{"compound": "Li4Mg24Zn8Hf3O40", "space_group": "P1", "method": "HSE06", "calculated minimum direct band gap [eV]": 4.89}
{"compound": "Hf2In2N", "space_group": "R-3m, No. 166", "method": "r2SCAN", "ρ [g/cm³]": 10.71, "energy relative to competing phases [meV/atom]": 93, "cohesion energy [eV/atom]": 5.30, "N(E_F) [per eV per atom]": 0.54}
{"compound": "Ti3W2C4N", "space_group": "P63mc, No. 186", "method": "r2SCAN", "ρ [g/cm³]": 9.49, "energy relative to competing phases [meV/atom]": 8, "cohesion energy [eV/atom]": 7.40, "N(E_F) [per eV per atom]": 0.31}
{"compound": "Cd7P2O4S6F4", "space_group": "P-4, No. 81", "method": "r2SCAN+rVV10", "bulk modulus B_0 [GPa]": 41}
{"compound": "GeNF", "space_group": "P-3m1", "method": "vdW-DF-cx", "ρ [g/cm³]": 4.26, "energy relative to competing phases [meV/atom]": 106}
{"compound": "KNb13O33", "space_group": "P1", "method": "a learned potential, on slabs that it relaxed and DFT didn't", "Wulff-averaged surface energy from slabs optimized by a machine learning interatomic potential without DFT relaxation [J m-2]": 1.09, "relative area of the predominant {hkl} family on the equilibrium crystal shape (ECS), from MLIP-optimized slabs without DFT reoptimization [%]": 21, "Wulff shape flatness (MLIP-relaxed slabs, no DFT relaxation)": 1.13, "elongation of the equilibrium crystal shape from slabs relaxed with a machine-learned potential rather than DFT": 1.08, "Wulff particle sphericity Ψ (surface slabs relaxed by a machine-learning force field, not DFT)": 0.88}
{"compound": "Ti3Sn2O8", "space_group": "R-3m, No. 166", "method": "the study of doping limits (r2SCAN+rVV10, against HSE06's band edges)", "E_F − E_V at the p-type doping limit [eV]": 1.31, "n-type doping limit below the conduction band minimum [eV]": 0.19, "lesser of the p-type doping limit above E_V and the n-type doping limit below E_C [eV]": 0.19}
{"compound": "B9C3N8", "space_group": "P-4m2, No. 115", "method": "r2SCAN", "modulus of rigidity [GPa]": 401, "modulus of elasticity in tension [GPa]": 894}
{"compound": "Ca2Hf3O8", "space_group": "C2/m, No. 12", "system": "(3 1 -1)-oriented surface", "method": "r2SCAN", "surface energy γ [J m-2]": 1.0}
{"compound": "Na5WSbSe8", "space_group": "C2, No. 5", "method": "HSE06", "calculated VBM–CBM gap [eV]": 2.0}
{"compound": "SnNb2O7", "space_group": "C2/c, No. 15", "method": "HSE06", "calculated minimum direct band gap [eV]": 4.56}
{"compound": "Pt3B", "space_group": "P6322", "system": "(10-10) surface", "method": "RPBE", "WF [eV]": 5.2}
{"compound": "zinc oxide", "space_group": "Pmmn, No. 59", "method": "r2SCAN", "mean atomic volume [Å³/atom]": 11, "lab value": "ZnO (P63mc): volume = 11.90 Å³/atom (298 K, diffraction)"}
{"compound": "NaC2H", "space_group": "Pbcm", "method": "r2SCAN+rVV10", "formation energy [eV/atom]": -0.1}
{"compound": "CaCoZr2O6", "space_group": "R-3, No. 148", "method": "r2SCAN", "remark": "the magnetic order is undecided", "net magnetic moment μ [μ_B/atom]": 0.3}
{"compound": "Hf26Nb2Mo4C19N13", "space_group": "P4/mmm, No. 123", "method": "r2SCAN", "mean atomic volume [Å³/atom]": 12}
{"compound": "Cu2SiS3", "space_group": "Imm2, No. 44", "method": "r2SCAN", "modulus of rigidity [GPa]": 38, "modulus of elasticity in tension [GPa]": 101}
{"compound": "CrGe2", "space_group": "I4/mcm, No. 140", "method": "r2SCAN", "net magnetic moment μ [μ_B/atom]": 0.0}
{"compound": "Nb5MoSb2", "space_group": "P42/nnm", "method": "r2SCAN", "ρ [g/cm³]": 9.25, "energy relative to competing phases [meV/atom]": -3, "cohesion energy [eV/atom]": 5.66, "N(E_F) [per eV per atom]": 0.35}
{"compound": "TcCu49Ge6", "space_group": "Pmm2, No. 25", "method": "r2SCAN", "modulus of rigidity [GPa]": 49, "modulus of elasticity in tension [GPa]": 134}
{"compound": "Al3AsP2", "space_group": "Cmc21, No. 36", "method": "r2SCAN", "modulus of rigidity [GPa]": 48, "modulus of elasticity in tension [GPa]": 121}
{"compound": "NiPt2Te3", "space_group": "C2/m, No. 12", "method": "r2SCAN", "formation energy [eV/atom]": -0.2}
{"compound": "CdBrCl", "space_group": "Pnma", "system": "(100) surface", "method": "r2SCAN+rVV10", "ionization potential (semilocal DFT) [eV]": 7.76, "semi-local DFT electron affinity (EA) [eV]": 4.61}
{"compound": "SiH2S", "space_group": "Amm2, No. 38", "system": "(0 1 0)-oriented surface", "method": "r2SCAN+rVV10", "surface energy γ [J m-2]": 0.1}